crystal  space group  system  experimental value  method  remark  result
CuBiSb2  C2/m, #12  -  -  r²SCAN+rVV10  -  heat of formation 0.03 eV per atom
ThAgSbO  P4/nmm, #129  (102)-oriented surface  -  r²SCAN  -  γ_surf 0.81 J/m^2
InTiF4  Pnma, #62  -  -  r²SCAN+U  the magnetic order is undecided  maximum on-site magnetic moment 0.71 μB; saturation magnetization 0.12 T; min(E_non-FM) − E_FM 0.0 meV per magnetic atom
Co3Si  I4/mcm  -  -  r²SCAN  -  mean atomic volume 10.6 Å3/atom
LiGdHfO4  I-4m2, #119  -  -  r²SCAN  -  ρ 7.09 g/cm³; energy above the lowest-energy combination of other phases 159 meV/atom; cohesive energy 6.62 eV per atom
BeAlBO4  Pnma  -  -  r²SCAN  -  ρ 3.62 g/cm³; energy above the lowest-energy combination of other phases 92 meV/atom; cohesive energy 6.42 eV per atom
Mg2(CH2O2N)(BO3)  Ama2  -  -  r²SCAN+rVV10  -  ρ 1.78 g/cm³; energy above the lowest-energy combination of other phases 86 meV/atom
MgV2Se3  P6_3/mmc, #194  -  -  r²SCAN+DMFT at 600 K  -  fractional character of one magnetic ion type at the poorer band-gap edge from DMFT 86 %
GeS2  I-42d, #122  -  GeS2 (amorphous): optical gap = 3.15 eV  DD-r²SCANH with spin-orbit coupling  -  computed band gap 3.49 eV
In2MoO6  C2/c  -  -  r²SCAN+rVV10  -  computed smallest direct gap 2.56 eV
Co2Ni2PdAs  Cmcm  -  -  r²SCAN  -  G 54 GPa; Young's modulus 149 GPa
CrB-type YCo  Cmcm  double counting: fixed, bands: r2scan, kelvin: 600  -  r²SCAN+DMFT at 600 K with a fixed double counting  -  relative DMFT spectral weight of the magnetic ions at the poorer gap edge (taken as 0 for no gap or a gap set by a wide band) 0.00 %
BaMn3S4  P21/m  -  -  r²SCAN  -  net magnetization 0.00 μ_B/atom
β-cristobalite SiO2  I-42d  -  SiO2 (P3121): volume = 12.58 Å³/atom (diffraction)  PBE0  -  mean atomic volume 15.4 Å3/atom
Mg7Mn5V4O16  P-4m2, #115  -  -  r²SCAN+U  -  maximum on-site magnetic moment 4.20 μB; saturation magnetization 0.47 T; min(E_non-FM) − E_FM -125 meV per magnetic atom
NiTe3O8  Ia-3, #206  (100)-oriented surface, spin-unpolarized  -  r²SCAN+rVV10  -  IP 5.27 eV
Cu3SiO5  C2, #5  -  -  r²SCAN  -  heat of formation -1.49 eV per atom
LaCo2AlO5  P1  -  -  r²SCAN+U  -  ρ 6.21 g/cm³; energy above the lowest-energy combination of other phases 54 meV/atom
Sn2Si  P2_1/c, #14  -  -  r²SCAN  without spin-orbit coupling  computed band gap 0.00 eV
Cu2Ga2TaSe5  P1, #1  -  -  r²SCAN+rVV10  -  mean atomic volume 21.1 Å3/atom
SrCaAu2As2  Imm2, #44  -  -  r²SCAN  -  heat of formation -0.94 eV per atom
YZrIrO6  Pca2_1, #29  -  -  r²SCAN  -  net magnetization 0.00 μ_B/atom
MgZr2SnO6  Pc, #7  -  -  r²SCAN+rVV10  -  ρ 5.36 g/cm³; energy above the lowest-energy combination of other phases 72 meV/atom; cohesive energy 6.54 eV per atom
Mn2Ge  Fm-3m, #225  -  -  r²SCAN  -  mean atomic volume 17.7 Å3/atom
LiV7As8  C2/m, #12  -  -  r²SCAN  -  energy above the lowest-energy combination of other phases 32 meV/atom; total DOS at the Fermi energy 0.37 per eV per atom
LuAl3O6  P2_1/c, #14  -  -  r²SCAN+rVV10  -  heat of formation -3.50 eV per atom
wurtzite BeS  -  (10-10)-oriented surface  -  r²SCAN  -  γ_surf 0.64 J/m^2
La2MoO5  Pnma, #62  -  -  r²SCAN  -  incompressibility 110 GPa
GeRu2O6  Immm, #71  -  -  r²SCAN  -  heat of formation -1.13 eV per atom
Fe2Ga2Ge3  Amm2, #38  -  -  r²SCAN  -  mean atomic volume 17.8 Å3/atom
LaNbO3  P-3, #147  -  -  r²SCAN  -  ρ 6.29 g/cm³; energy above the lowest-energy combination of other phases 73 meV/atom; cohesive energy 6.94 eV per atom; total DOS at the Fermi energy 0.07 per eV per atom
TaGa7  P4/mmm  no spin  -  r²SCAN  -  heat of formation -0.02 eV per atom